{"formula": "tetragonal Co2Ni2GeSi", "sg": "P4mm, No. 99", "xc": "LDA", "net spin moment [μB/atom]": 0.0}
{"formula": "In2GaP3", "sg": "C2/m", "xc": "HSE06", "remark": "doubtful: it includes the strain energy of another functional's geometry", "enthalpy of formation [eV/atom]": 0.0}
{"formula": "orthorhombic AgTeS2", "sg": "Pmn21, No. 31", "case": "-1% isotropic strain within the (010) plane", "xc": "LDA", "remark": "doubtful: the average over energy may be far from the value at the Fermi level itself, and can even change the other way", "density of states within about 0.2 eV of the Fermi energy [states/eV per atom]": 0.224}
{"formula": "tetragonal Ti5Zn2Al", "sg": "I4/mmm, No. 139", "xc": "PET-MAD-S 1.6 (machine-learned potential)", "enthalpy of formation [eV/atom]": -0.3}
{"formula": "monoclinic Ta3Ir2PdGaAlIn", "sg": "Pm, No. 6", "xc": "OFR2", "density of states within about 0.2 eV of the Fermi energy [states/eV per atom]": 0.455}
{"formula": "tetragonal IrAlO4", "sg": "I41md, No. 109", "xc": "LDA", "volume [Å³/atom]": 10}
{"formula": "trigonal Sr6IrO", "sg": "P-31m, No. 162", "xc": "r2SCAN", "enthalpy of formation [eV/atom]": -0.7}
{"formula": "chalcopyrite ZnGeAs2", "sg": "I-42d", "expt.": "volume = 22.40 Å³/atom (diffraction)", "xc": "LDA", "volume [Å³/atom]": 22}
{"formula": "TiS2", "case": "sheet, +2% biaxial strain in its plane", "xc": "LDA", "computed energy gap [eV]": 0.2}
{"formula": "cubic Ca2YSbO6", "sg": "Fm-3m, No. 225", "xc": "GW (G0W0 from r²SCAN)", "computed minimum direct band gap [eV]": 5.269, "median energy of optical transitions [eV]": 10.53}
{"formula": "rhombohedral Be3HgZn3Se7", "sg": "R3m, No. 160", "xc": "HSE06", "computed energy gap [eV]": 1.8}
{"formula": "orthorhombic WAu3", "sg": "Pmmn, No. 59", "case": "uniaxial strain ∥ [010]: +1.5%", "xc": "HSE12", "density of states within about 0.2 eV of the Fermi energy [states/eV per atom]": 0.689}
{"formula": "monoclinic Ge6Se5Te", "sg": "C2/m, No. 12", "case": "-3% isotropic strain within the (010) plane", "xc": "MACE-MPA-0 (machine-learned potential)", "volume [Å³/atom]": 23}
{"formula": "rhombohedral Sn3GeSi10", "sg": "R3m, No. 160", "xc": "PET-MAD-S 1.6 (machine-learned potential)", "K_0 [GPa]": 72}
{"formula": "Pb4SnSe4Te", "sg": "R3m", "xc": "PET-OMAD-S (machine-learned potential)", "enthalpy of formation [eV/atom]": -0.5}
{"formula": "LaPd4Zn", "sg": "P-6m2", "xc": "PBEsol", "density of states within about 0.2 eV of the Fermi energy [states/eV per atom]": 0.435, "energy relative to the Cmmm phase [meV/atom]": 71.86}